Computed values

[DFT (r2SCAN)] RuSn2 (space group Fm-3m): energy of formation = 0.0 eV per atom
[r2SCAN+U] Rb3Mn2As2F13 (space group C2/m): energy of formation = -2.7 eV per atom
[DFT-PBE] Na2NiTe (space group Cmcm): energy of formation = -0.4 eV per atom
[r2SCAN+rVV10] HfZr2TaTe2 (space group P4mm): energy of formation = -0.6 eV per atom
[r2SCAN+U+rVV10] WHI2 (space group Imm2): energy of formation = 0.0 eV per atom
[DFT (r2SCAN)] K2BaSnTe4 (space group I-42m): energy of formation = -1.2 eV per atom
[DFT-PBE] CaReB4 (space group Cmmm): energy of formation = -0.4 eV per atom
[hybrid DFT (HSE06)] NaBa2LaSi2O8 (space group P-3m1): energy of formation = -3.0 eV per atom
[DFT-PBE] GeSiTe3 (space group F-43m): energy of formation = 0.0 eV per atom
[r2SCANh] In2HfWO8 (space group P1): energy of formation = -2.5 eV per atom
[hybrid DFT (HSE06)] Sr2FeSbO6 (space group C2/m): energy of formation = -2.3 eV per atom
[DFT (r2SCAN)] Y2Pt3Zn (space group Pmc21): energy of formation = -1.1 eV per atom
[DFT (r2SCAN)] Li4Ni3ScO8 (space group R-3m): energy of formation = -1.9 eV per atom
[DFT-PBE] Ba5Si3 (space group I4/mcm): energy of formation = -0.4 eV per atom [experiment: Ba5Si3 (P4/ncc): formation enthalpy = -339.2 kJ/mol (powder, Knudsen effusion vapour pressures)]
[r2SCAN+rVV10] LiCaC2N (space group P63mc): energy of formation = -0.5 eV per atom
[DFT (r2SCAN)] Li3ScF6 (space group C2): energy of formation = -3.5 eV per atom
[DFT (r2SCAN)] double perovskite Ba2Gd2Co4O11: energy of formation = -2.3 eV per atom
[DFT (r2SCAN)] Ag3Cu4F12 (space group I4mm): energy of formation = -1.6 eV per atom
[DFT (r2SCAN)] Sr3H5 (space group P63/mcm): energy of formation = -0.5 eV per atom
[DFT (r2SCAN)] La2Pd2O5 (space group P42/m): energy of formation = -2.4 eV per atom
[PBE0] potassium magnesium carbonate (space group Cm): energy of formation = -1.9 eV per atom
[DFT (r2SCAN)] YMgAl (space group P-62m): energy of formation = -0.4 eV per atom
[r2SCAN+rVV10] ordered K0.4Na2.6Bi (space group Immm): energy of formation = -0.5 eV per atom
[r2SCAN+D4] Y2HfO4Cl2 (space group I4/mmm): energy of formation = -3.6 eV per atom
[DFT-PBE] Sr5I2O12 (space group R-3), no spin: energy of formation = -1.8 eV per atom [experiment: Sr5I2O12 (phase not stated): formation enthalpy = -950.1 kcal/mol (298 K)]
[r2SCAN+rVV10] SrBi3 (space group Pm-3m): energy of formation = -0.5 eV per atom
[hybrid DFT (HSE06)] monoclinic indium tantalate: energy of formation = -2.4 eV per atom
[DFT-PBE] V2WGaB5 (space group P-6m2): energy of formation = -0.6 eV per atom
[r2SCAN+rVV10] cesium copper trichloride (space group P-1): energy of formation = -1.4 eV per atom
[DFT (r2SCAN)] K3FeAs2 (space group Ibam): energy of formation = -0.4 eV per atom
[DFT (r2SCAN)] Y3Cu4Ge4 (space group Immm): energy of formation = -0.7 eV per atom
[DFT (r2SCAN)] Th(SO4)(TeO3) (space group P21/c): energy of formation = -2.2 eV per atom